First-principles data

Crystal  Symmetry  experiment  Theory  Result
manganese oxide (Mn7O8)  Fm-3m, no. 225  -  a learned potential  height above the crystal of the lowest other structure that a search finds, as a learned potential, and not DFT, relaxes both 9 meV per atom
Cu3F4H2O2  P2_1/c, no. 14  volume = 10.08 Å³/atom (diffraction)  r²SCAN  volume 9.6 Å³ per atom
rubidium potassium platinum hydride (Rb2K2PtH4)  I4/mmm, no. 139  -  r2SCAN+rVV10  net moment 0.00 μB per atom
potassium gadolinium platinum arsenide (KGdPt6As)  F-43m, no. 216  -  the learned potential PET-OMATPES, at its own relaxed structure and not DFT's  volume, as a learned potential alone relaxes it 18.66 Å³ per atom; formation energy, as a learned potential alone relaxes it -0.470 eV per atom; energy above rivals, as a learned potential alone relaxes it 253 meV per atom
cesium platinum fluoride (CsPtF6)  R-3m, no. 166  -  r²SCAN  density 4.96 g/cm³; energy above competing phases -58 meV/atom; cohesive energy 3.40 eV/atom
Na2CuPd2O4  Cm  -  r²SCAN  density 6.04 g/cm³; energy above competing phases 24 meV/atom; cohesive energy 3.84 eV/atom
sodium palladium fluoride (NaPdF4)  P2_1/c, no. 14  -  a study of an altermagnet's splitting in HSE06 (with r2SCAN's k-mesh correction)  mean altermagnetic splitting in HSE06 0.017 eV
Co2CrH2MnO8  P1, no. 1  -  r²SCAN  net moment 0.00 μB per atom
CoH  P63/mmc  -  GGA-PBE  volume 6.4 Å³ per atom
LiReO4 (lithium perrhenate)  F-43m, no. 216  -  GGA-PBE  net moment 0.00 μB per atom
C4CoN3  R-3c, no. 167  -  r2SCAN+rVV10  energy of formation 0.56 eV per atom
rubidium copper sulfide (RbCu4S4)  I4/m, no. 87  -  r²SCAN  density 4.55 g/cm³; cohesive energy 3.61 eV/atom; states at Fermi level 0.704 per eV per atom